trigonal dicesium cerium hexachloride (P-3m1)
functional: r²SCAN
r2SCAN gap without the coupling: 1.86 eV

hexagonal Li10AuN3 (P-6m2)
functional: r²SCAN
r2SCAN gap without the coupling: 0.49 eV

trigonal CsSrBiBr6 (P312)
functional: r²SCAN
r2SCAN gap without the coupling: 3.89 eV

triclinic C9H14BrCl3 (P-1)
functional: r²SCAN
r2SCAN gap without the coupling: 4.42 eV

TeO3 (P6322)
functional: r²SCAN
r2SCAN gap without the coupling: 0.90 eV
expt.: TeO3 (R-3c): optical gap = 3.1 eV (at an unstated temperature, by diffuse reflectance)

monoclinic CsRb3Mg2Sn2 (Pm)
functional: r²SCAN
r2SCAN gap without the coupling: 0.44 eV

tetragonal Fr2PbF4 (I4/mmm)
functional: r²SCAN
r2SCAN gap without the coupling: 3.82 eV

monoclinic C13H18BF4NO2 (P2_1)
functional: r²SCAN
r2SCAN gap without the coupling: 4.61 eV

monoclinic C8H18N2NiP2S2 (P2_1/c)
functional: r²SCAN
r2SCAN gap without the coupling: 2.27 eV

triclinic C5H13KN2O9P2 (P-1)
functional: r²SCAN
r2SCAN gap without the coupling: 4.32 eV

orthorhombic TlLuBeS3 (Cmcm)
functional: r²SCAN
r2SCAN gap without the coupling: 2.67 eV

trigonal AgNbWO6 (P-31c)
functional: r²SCAN
r2SCAN gap without the coupling: 1.85 eV

K2UO4 (I4/mmm)
functional: r²SCAN
r2SCAN gap without the coupling: 2.24 eV

monoclinic TlLuP2S6 (P2_1)
functional: r²SCAN
r2SCAN gap without the coupling: 2.57 eV

monoclinic Ba2InV3O11 (P2_1/c)
functional: r²SCAN
r2SCAN gap without the coupling: 3.55 eV

trigonal CaSn2Se3 (P-3m1)
functional: r²SCAN
r2SCAN gap without the coupling: 0.51 eV

triclinic C10H10BiBr5N2 (P-1)
functional: r²SCAN
r2SCAN gap without the coupling: 1.65 eV

triclinic C18H12N2O2 (P-1)
functional: r²SCAN
r2SCAN gap without the coupling: 1.32 eV
expt.: C18H12N2O2 (P-1): optical gap = 2.1 eV (film, UV-Vis absorption onset)

BaBe2As2 (I4/mmm)
functional: r²SCAN
r2SCAN gap without the coupling: 0.41 eV

LiSrSeI (R-3m)
functional: r²SCAN
r2SCAN gap without the coupling: 3.59 eV

monoclinic Tl2PbIn2Cl6 (C2/m)
functional: r²SCAN
r2SCAN gap without the coupling: 2.23 eV

cubic BaSrHfZrO6 (F-43m)
functional: r²SCAN
r2SCAN gap without the coupling: 4.02 eV

triclinic C9H7N3 (P-1)
functional: r²SCAN
r2SCAN gap without the coupling: 2.05 eV

orthorhombic plumbous oxide (Pnma)
functional: r²SCAN
r2SCAN gap without the coupling: 2.09 eV
expt.: PbO (phase not stated): band gap = 2.8 eV

orthorhombic PbInBr2F (Pmmn)
functional: r²SCAN
r2SCAN gap without the coupling: 2.61 eV

monoclinic C2H3CuN4S (P2_1/c)
functional: r²SCAN
r2SCAN gap without the coupling: 2.25 eV

trigonal Hg3SnO2F6 (P-3m1)
functional: r²SCAN
r2SCAN gap without the coupling: 2.26 eV

InBr2Cl (Cm)
functional: r²SCAN
r2SCAN gap without the coupling: 3.28 eV

rhombohedral Ra2NF (R-3m)
functional: r²SCAN
r2SCAN gap without the coupling: 1.10 eV

PaO2I (Cmcm)
functional: r²SCAN
r2SCAN gap without the coupling: 1.73 eV

Li2CaCeF8 (I-4)
functional: r²SCAN
r2SCAN gap without the coupling: 3.06 eV

tetragonal ordered Mg0.25Zn0.75S (I-42m)
functional: r²SCAN
r2SCAN gap without the coupling: 3.00 eV
expt.: Mg0.25Zn0.75S (alloy, P63mc): band gap = 3.95 eV (film, 300 K, optical transmission)